Benchmark for BiBO3 (P21/c)

Volume. Calculations give 12.92 Å³/atom with r2SCAN+D3(BJ), 13.28 Å³/atom with PBE0, 13 Å³/atom with DFT (PBEsol), 13.13 Å³/atom with r2SCAN meta-GGA, 13.08 Å³/atom with r2SCANh, 12.82 Å³/atom with HSE06+D3, 12.84 Å³/atom with r2SCAN+rVV10, 13.09 Å³/atom with MACE-MPA-0+D3(BJ) (machine-learned potential) and 13.39 Å³/atom with HSE06 hybrid DFT. In the lab it is 13.07 Å³/atom (diffraction).